Simulation summary

compound	symmetry	system	functional	remark	result	measured
ordered In2S2.5Se0.5	C2, no. 5	(100) facet, 9.7 Å thick	vdW-DF-cx	doubtful: it includes the strain energy of another functional's geometry	surface energy 0.56 J/m²	-
Li2AgSn2	I41/amd, no. 141	(001) facet, 14.9 Å thick	PBE+D3	-	surface energy 1.21 J/m²	-
1T-platinum(IV) selenide	P-3m1, no. 164	sheet, 1-layer	optB88-vdW	-	ionization potential 5.91 eV	-
Sn3GeO8	Pmmm	-	DFT (LDA)	-	calculated widest gap near the Fermi level 0.670 eV; calculated gap between filled and empty levels 0.670 eV	-
AuAlAsBr	Cc, no. 9	(010) facet, 13.7 Å thick	DFT-PBEsol	-	calculated smallest direct gap 1.776 eV	-
Ti5NbN6	C2/m, no. 12	(100) facet, 9.0 Å thick	DFT-PBEsol	-	surface energy 2.83 J/m²	-
Fe2CoNi	P4/mmm, no. 123	(110) facet, 8.1 Å thick	DFT-r2SCAN	-	net magnetic moment 2.11 μB per atom	-
ordered Al0.6In0.2Ga0.2As	Pm, no. 6	-	DFT-r2SCAN	-	mean distance from In to its 4 nearest neighbours 2.602 Å; mean distance from Al to its 4 nearest neighbours 2.464 Å	-
ordered Zr0.5Ti0.5Si	-	(100) film, approximately 7 Å thick, indexed in the ordered unit cell, with W on the outermost Ti sites	HSEsol	-	calculated band gap 0.00 eV	-
Al2CS	R3m, no. 160	(11-20) facet, 10.2 Å thick	DFT-PBEsol	-	work function 4.06 eV	-
MoAlSi	P3212	-	LAK	-	density of states within about 0.4 eV of the Fermi level 0.412 states/eV per atom	-
ordered In0.5Ga0.5S	-	sheet	HSE06@PBE	doubtful	ionization potential 6.88 eV	-
NASICON-type PbTi4P6O24	-	neutral oxygen monovacancy (site 2 of 4), simulation box of 35 atoms	DFT-PBEsol	-	largest shift of a host atom 0.273 Å	-
Nb2CS2	-	N substituting for C in a sheet, 25% N	DFT-PBEsol	-	density of states within about 0.4 eV of the Fermi level 0.260 states/eV per atom	-
α-quartz silicon(IV) oxide	P3221, no. 154	(0001) facet, 16.3 Å thick	r²SCAN0+D4	-	calculated smallest direct gap 6.755 eV	bulk SiO2 (P42/mnm): optical gap = 8.75 eV (single crystal, 290 K, optical absorption threshold)
YInN2	R-3m, no. 166	-	DFT-PBEsol	-	lattice constant a 3.407 Å; lattice constant c 15.96 Å	-
LaMn2Ge2	I4/mmm	-	DFT-PBEsol	-	density of states within about 0.4 eV of the Fermi level 0.683 states/eV per atom; spin polarisation near the Fermi level -22.46 %; largest spin moment on one atom 1.958 μB	ordered moment = 3.13 μB (for Mn, roughly, the total of in-plane spiral and ferromagnetic components, at 28 K, by neutron diffraction, on a powder)
PbSi5C6	P3m1, no. 156	substitutional gallium on the silicon site (site 1 of 5), 1 out of 15	SCAN	-	calculated widest gap near the Fermi level 1.321 eV; calculated gap between filled and empty levels 0.000 eV	-
BeMg2S2Se	P3m1, no. 156	neutral magnesium antisite on the beryllium site, simulation box of 24 atoms	HSE03	-	calculated widest gap near the Fermi level 3.363 eV; calculated gap between filled and empty levels 3.363 eV	-
ordered Mg0.5Zn0.25Hg0.25Se0.25Te0.75	Pm, no. 6	-	DFT-PBEsol	doubtful: the gap is so narrow that the bands may be inverted	mean electron effective mass 0.05 electron masses	-
SnGeSeTe	R3m	neutral Sn vacancy, 28-atom cell	revTPSS	-	calculated widest gap near the Fermi level 0.384 eV; calculated gap between filled and empty levels 0.000 eV	-
Al2AsN	Cm, no. 8	-	MACE-MPA-0 (machine-learned potential)	doubtful: it relaxed to a cell whose proportions differ from the given one's by over 8%	formation energy -0.69 eV per atom	-
WC-type niobium(III) nitride	P-6m2, no. 187	-	PET-MAD-S 1.6 (machine-learned potential)	-	volume 11.0 Å³ per atom	volume = 10.44 Å³/atom (diffraction)
paraguanajuatite (dibismuth triselenide)	-	sheet, 2-layer slab	optB88-vdW	-	electron affinity 5.31 eV	-